Simulation summary

formula  symmetry  case  theory  remark  result  experimental value
orthorhombic La2PdSiO6  No. 51  -  r2SCAN  -  atomic volume 13 Å³/atom  -
tetragonal CaCuAs  No. 129  -  r2SCAN  -  net magnetic moment μ 0.0 μ_B/atom  -
tetragonal ZnCrTe2  No. 122  -  HSE06  -  calculated VBM–CBM gap 0.0 eV  -
monoclinic Yb2Si2O7  No. 12  -  r2SCAN  -  atomic volume 13 Å³/atom  volume = 12.62 Å³/atom (diffraction)
triclinic AgCu2PO4  No. 2  -  r2SCAN+rVV10  the magnetic order is undecided  largest site-resolved magnetic moment 0.67 Bohr magnetons; magnetic polarization J 0.00 T; absolute DOS spin polarization at EF 2 %; min(E_non-FM) − EFM 4 meV per magnetic atom  -
triclinic Sn2NbTe6  No. 2  -  r2SCAN+rVV10  -  E_form -0.3 eV per atom  -
FeSi3P5  P1  -  r2SCAN+rVV10  -  atomic volume 17 Å³/atom  -
rhombohedral SiBI7  No. 146  -  diffusion Monte Carlo on cohesion (with LDA's fixed nodes)  -  DMC atomization energy per atom 2.52 eV per atom  -
triclinic Ba2PdMoTe4  No. 1  treated as non-magnetic  r2SCAN  -  atomic volume 35 Å³/atom  -
monoclinic Nb28V2Si5  No. 12  treated as non-magnetic  r2SCAN  -  atomic volume 17 Å³/atom  -
tetragonal MgAl2O4 (100)  No. 122  -  r2SCAN  -  γ_surf 1.7 J/m²  MgAl2O4 (spinel, Fd-3m): mean surface energy = 1.8 J/m² (surface enthalpy, average over faces, derived indirectly, oxide melt solution calorimetry)
tetragonal Mn2Hf3MoN3  No. 123  -  r2SCAN  -  density 11.67 g/cc; ΔE vs. competing phases 83 meV per atom; E_coh per atom 6.27 eV per atom; DOS(EF) 0.48 per eV per atom  -
tetragonal Ta4MnFe  No. 123  -  r2SCAN  -  largest site-resolved magnetic moment 1.68 Bohr magnetons; magnetic polarization J 0.09 T; absolute DOS spin polarization at EF 12 %; min(E_non-FM) − EFM 5.7 meV per magnetic atom  -
double perovskite Sr2ErRuO6  -  -  r2SCAN  -  E_form -2.8 eV per atom  -
tetragonal Ti2Co2NiCuIn2  No. 115  -  PBEsol  -  E_form -0.3 eV per atom  -
ZnTi2GeS6  Imma  -  r2SCAN  -  atomic volume 20 Å³/atom  -